crystal  symmetry  system  method  remark  result  expt.
Hg₃CdAs₂I₂  Pmc2₁  -  r²SCAN+rVV10  -  ΔHf -0.2 eV/atom  -
MoAl3B8  Fmmm  -  r2SCAN meta-GGA  -  ΔHf -0.1 eV/atom  -
YRuAsO  P4/nmm  -  linear response in PBEsol  -  λe-ph 0.20  -
AlPSe4  I222  -  an independent-particle absorption spectrum (r²SCAN+rVV10, shifted to HSE06's gap)  -  refractive-index anisotropy at 589 nm 0.243; 589 nm refractive index 2.45; computed optical absorption edge minus bandgap 0.68 eV  -
CuGaSi₂As₄  P4̄2c  -  HSE06 hybrid DFT  -  net magnetic moment μ 0.0 μ_B/atom  -
delafossite CuAlO2  R-3m  -  HSE06 hybrid DFT  -  ΔHf -2.2 eV/atom  -
HgNb₃S₆  P6̄m2  wavelength: 555, thickness: 200  r²SCAN, from the optical spectrum  -  intraband plasma frequency 2.66 eV  -
Co2B  I4/mcm  -  r2SCAN meta-GGA  -  density ρ 8.28 g/cm^3; energy of cohesion 5.40 eV/atom; total DOS at the Fermi energy 0.41 per eV per atom  density 8100 kg/m³
SrPd₂Ag₃  Imm2  -  r2SCAN meta-GGA  -  density ρ 8.81 g/cm^3; energy relative to competing phases 42 meV atom⁻¹; total DOS at the Fermi energy 0.24 per eV per atom  -
Y₃InC  Pm3̄m  -  r2SCAN meta-GGA  -  signed spin polarisation of the current (majority +, minority −) 0.0 %  -
P8S3  R3  -  HSE06 hybrid DFT  -  computed band gap Eg 2.7 eV  -
AcPtSi₃  I4mm  -  DFT (PBEsol)  -  density ρ 8.96 g/cm^3; total DOS at the Fermi energy 0.27 per eV per atom  -
NaAuF₄ (sodium tetrafluoroaurate(III))  I4₁/a  -  r2SCAN meta-GGA  -  net magnetic moment μ 0.0 μ_B/atom  -
Sr₃NbSb₃O  Pnma  -  r²SCAN+rVV10 with independent particles and HSE06's gap  -  high-frequency dielectric constant ε∞ in the independent-particle approximation 9.44; spread of the absorption onset energy E_onset between polarisations 0.28 eV; α(589 nm) 34.05 per μm  -
Li₁₀PbSi₂O₁₀  C2/m  -  r2SCAN meta-GGA  -  computed minimum direct band gap 3.43 eV  -
CaPbBi₂  P4/mmm  -  a learned potential, which relaxed it where DFT didn't  -  MLIP-relaxed volume 29.91 Å3/atom; energy of formation from structural optimisation using only a machine-learning force field -0.436 eV/atom; energy above hull (E_hull) from relaxation with only a machine learning interatomic potential 19 meV atom⁻¹  -
GaOI  Pca2₁  -  vdW-DF3-opt2  -  ΔHf -1.3 eV/atom  -
CaIrSn2  Cmcm  -  r²SCAN, from the optical spectrum  -  intraband plasma frequency 4.04 eV  -
Tl₂AcAgTe₃  R3m  -  HSE06 hybrid DFT  -  computed minimum direct band gap 1.49 eV  -
fergusonite holmium orthoniobate  -  -  HSE06 hybrid DFT  4f levels left out  computed minimum direct band gap 5.38 eV  band gap 4.93 eV (monoclinic fergusonite, powder, UV-vis diffuse reflectance)
InO  I4/mmm  -  DFT (PBEsol)  -  density ρ 5.99 g/cm^3  -
ZnAl₂SiP₄  Pmc2₁  -  r²SCAN+rVV10  -  low-frequency dielectric constant 10  -
CsCaP  P4/nmm  -  r²SCAN+rVV10  -  computed band gap Eg 1.8 eV  -
Au₃VTe₄  P4̄3m  -  r2SCAN meta-GGA  -  ΔHf -0.2 eV/atom  -